HSE06+D3 gives sanmartinite (ZnWO4) an a-axis length of 4.659 Å, a unit cell dimension b of 5.688 Å, a unit cell dimension c of 4.887 Å and an angle between the a and c axes of 90.58 deg. As measured, it has a = 4.699, b = 5.729, c = 4.937 Å (single crystal, 293 K, single-crystal X-ray diffraction, on the paper's own axes).
BLYP gives L21 Mn2VGa an a-axis length of 5.890 Å. In the lab, it shows a = 5.895 Å (polycrystal, 295 K, neutron diffraction).
DFT-PBEsol gives B3 BeSe an a-axis length of 5.129 Å. Measurements on it find a = 5.139 Å (sphalerite, 298 K).
RPBE predicts that AuCu3-type UAl3 has an a-axis length of 4.303 Å. Experimentally, it has a = 4.29 Å (AuCu3 type, given as U-U distance).
revPBE+D3 predicts that hexagonal TbInO3 (space group P63cm, no. 185) has an a-axis length of 6.339 Å and a unit cell dimension c of 12.348 Å. As measured, it has a = 6.309, c = 12.307 Å (273 K, diffraction).
BEEF-vdW gives Heusler Fe2VSn an a-axis length of 6.053 Å. In the lab, Fe2VSn (Fm-3m) shows a = 5.959 Å (diffraction).
r2SCANh gives Rb4Ge(P2Se6)2 (space group Pca21, no. 29) an a-axis length of 14.494 Å, a unit cell dimension b of 7.499 Å and a unit cell dimension c of 24.570 Å. Experimentally, Rb4Ge(P2Se6)2 (Pca21) has a = 14.188, b = 7.357, c = 24.291 Å (293 K, diffraction, on the paper's own axes).
DFT-r2SCAN predicts that Co2MnSn (space group Fm-3m, no. 225) has an a-axis length of 5.951 Å. In experiments on Co2MnSn (Fm-3m), a = 5.989 Å (L2_1 (Heusler)).
rev-vdW-DF2 gives B27 FeB an a-axis length of 5.388 Å, a unit cell dimension b of 2.938 Å and a unit cell dimension c of 3.976 Å. Experiment gives it a = 5.51, b = 2.95, c = 4.06 Å (powder, room-temperature XRD, on the paper's own axes).
DFT-PBE gives Ba3Gd2P4S16 (space group Pbcn, no. 60) an a-axis length of 19.435 Å, a unit cell dimension b of 10.454 Å and a unit cell dimension c of 12.850 Å. Experimentally, Ba3Gd2P4S16 (Pbcn) has a = 19.127, b = 10.28, c = 12.648 Å (293 K, diffraction, on the paper's own axes).
r2SCANh predicts that ThOSe (space group P4/nmm, no. 129) has an a-axis length of 4.032 Å and a unit cell dimension c of 7.061 Å. When it is measured, a = 4.038, c = 7.019 Å (PbFCl type, X-ray diffraction).
DFT-PBEsol gives wurtz-kesterite Li2ZnSnSe4 an a-axis length of 6.690 Å, a unit cell dimension b of 7.025 Å, a unit cell dimension c of 10.669 Å and an angle between the a and c axes of 128.80 deg. In experiments on it, a = 6.685, b = 7.03 Å (single crystal, 296 K, single-crystal X-ray diffraction, on the paper's own axes).
r2SCAN+D3 predicts that β-K2CrO4 has an a-axis length of 7.590 Å, a unit cell dimension b of 5.797 Å and a unit cell dimension c of 10.264 Å. Measurements on it find a = 5.92 Å (oP28, on the paper's own axes).
rev-vdW-DF2 gives 1T-TiTe2 an a-axis length of 3.753 Å and a unit cell dimension c of 6.526 Å. When it is measured, a = 3.77, c = 6.51 Å (CdI2 type (C6)).
vdW-DF-cx gives EuCd2P2 (space group P-3m1, no. 164) an a-axis length of 4.301 Å and a unit cell dimension c of 6.939 Å. In experiments on it, a = 4.325, c = 7.177 Å (trigonal CaAl2Si2-type, 298 K, XRD).
DFT-r2SCAN gives K2CuIn3Se6 (space group C2/c) an a-axis length of 11.554 Å, a unit cell dimension b of 11.565 Å, a unit cell dimension c of 21.407 Å and an angle between the a and c axes of 97.84 deg.
optB86b-vdW predicts that RbCu2VS4 (space group Ama2, no. 40) has an a-axis length of 7.314 Å, a unit cell dimension b of 18.098 Å and a unit cell dimension c of 5.383 Å. Experiment gives it a = 7.382, b = 18.187, c = 5.413 Å (293 K, diffraction, on the paper's own axes).
r2SCAN0 predicts that hcp Zn (space group P63/mmc, no. 194) has an a-axis length of 2.613 Å and a unit cell dimension c of 5.001 Å. Experiment gives it a = 2.7 Å (hcp, 298 K).
BEEF-vdW predicts that K3Cu3Th2S7 (space group Cmcm) has an a-axis length of 4.096 Å, a unit cell dimension b of 14.419 Å and a unit cell dimension c of 24.859 Å.
BLYP gives calcite-type CoCO3 an a-axis length of 4.737 Å and a unit cell dimension c of 15.295 Å. When it is measured, a = 4.659, c = 14.957 Å (G0_1).
SCAN gives YAlO3 (space group Pnma, no. 62) an a-axis length of 5.318 Å, a unit cell dimension b of 7.363 Å and a unit cell dimension c of 5.172 Å. Experiment gives it a = 5.33, b = 7.37, c = 5.18 Å (on the paper's own axes).
DFT-PBE predicts that LaIr3 (space group R-3m, no. 166) has an a-axis length of 5.413 Å and a unit cell dimension c of 26.690 Å. As measured, LaIr3 (R-3m) has a = 5.32, c = 26.34 Å (rhombohedral PuNi3 type, hexagonal setting, diffraction).
DFT-r2SCAN predicts that monoclinic NiP2 has an a-axis length of 6.480 Å, a unit cell dimension b of 5.579 Å, a unit cell dimension c of 5.599 Å and an angle between the a and c axes of 119.12 deg. Experimentally, it has a = 6.374, b = 5.616, c = 5.629 Å (single crystal, 100 K, single-crystal X-ray diffraction, on the paper's own axes).
revPBE gives L12 FePd3 (space group Pm-3m, no. 221) an a-axis length of 3.916 Å. Measurements on it find a = 3.852 Å (AuCu3 type, 296 K, ordered, about 12% Pd on Fe sites, neutron powder diffraction).